DFT results

[r²SCAN] O6SnSr2Ti [C2/m]: wavenumber of the lowest-lying optical phonon at the Brillouin zone centre (negative if imaginary) = 50.54 cm⁻¹, mean high-frequency relative permittivity = 4.540, long-wavelength index of refraction (isotropic average) = 2.131
[AM05] BaTe3 [P-421m]: volume per atom = 33.4 Å³ per atom
[PBEsol] AuGe2Zr [P4/mmm]: density of states N(E) averaged over approximately EF ± 0.2 eV = 0.395 states/eV per atom, elastic stiffness constant C11 = 141.4 GPa, elastic stiffness constant C12 = 146.8 GPa, elastic stiffness constant C13 = 101.5 GPa, elastic stiffness constant C33 = 179.0 GPa, elastic stiffness constant C44 = 45.26 GPa
[r²SCAN] Ga2N4PbZn [Pmm2]: formation enthalpy = -0.07 eV atom⁻¹
[SCAN] Nb3Ti4 [R-3m]: volume per atom = 17.3 Å³ per atom
[LDA] AgAu2Ga2 [P-3m1]: density of states N(E) averaged over approximately EF ± 0.2 eV = 0.276 states/eV per atom
[PBEsol] AgCd2GaTe4 [Pmn21]: volume per atom = 32.0 Å³ per atom
[HISS] AuIrTi4 [P4/mmm] (remark: without LO-TO splitting): highest phonon wavenumber at q = 0 (without LO–TO splitting) = 380 cm⁻¹
[vdW-DF2] BaMg5P4 [P-3m1], +0.75% uniaxial strain parallel to [1-100]: volume per atom = 23.3 Å³ per atom
[rVV10] Al3Pt4Ti [I4/mmm]: formation enthalpy = -0.89 eV atom⁻¹
[HSE06] CuRuScZr [Imm2]: density of states N(E) averaged over approximately EF ± 0.4 eV = 0.486 states/eV per atom
[r²SCAN] AlCsSi [P-6m2] (remark: without LO-TO splitting): highest phonon wavenumber at q = 0 (without LO–TO splitting) = 434 cm⁻¹
[HSE06] Al2PAs [P-4m2]: calculated bandgap = 2.15 eV
[PBEsol] Cl5Fr2NbSe [I4mm]: wavenumber of the lowest-lying optical phonon at the Brillouin zone centre (negative if imaginary) = 33.53 cm⁻¹, mean high-frequency relative permittivity = 3.625, long-wavelength index of refraction (isotropic average) = 1.904
[rev-vdW-DF2] La4N2Se3 [C2/c] (remark: doubtful: it includes the strain energy of another functional's geometry): formation enthalpy = -1.95 eV atom⁻¹
[HSE06] tetragonal lanthanum orthovanadate [I41/amd]: calculated bandgap = 4.55 eV; vs measured: LaVO4 (P21/c): optical gap = 3.4 eV (roughly, from a Tauc plot that assumes an indirect gap, at room temperature, by diffuse reflectance, on a polycrystal)
[r²SCAN] LiSScTe [Cc]: Sc-site bond length averaged over the 4 nearest neighbours = 2.620 Å
[rigid-ion Morse (force field)] orthorhombic perovskite barium metatitanate, under +2.25% shear between [001] and [010] (remark: doubtful): ΔE vs. the undeformed cell = 0.981 meV atom⁻¹, τ_shear = 1.093 GPa
[PBEsol] MgSe2Zn [R-3m], biaxial ε∥ = -1%, (0001) plane: ε⊥ (normal to the (0001) plane) = 0.650 %
[r2SCAN+SOC] Br5KNa4 [R-3m]: volume per atom = 28.1 Å³ per atom
[HSE06] N4Ta2Zn [Fd-3m]: conduction-band effective mass = 0.25 m0
[LDA] Cu2MoRu4W [Amm2] (remark: doubtful: it includes the strain energy of another functional's geometry): formation enthalpy = 0.11 eV atom⁻¹
[HSE06] Nb2C [P-3m1], -1.2% uniaxial strain along [0001]: calculated bandgap = 0.00 eV; vs measured: unstrained NbC0.5 (alloy, orthorhombic): band gap = 0 eV (a metal, no gap)
[r2SCAN+rVV10] BaMgO3Pt [C2/m]: volume per atom = 14.5 Å³ per atom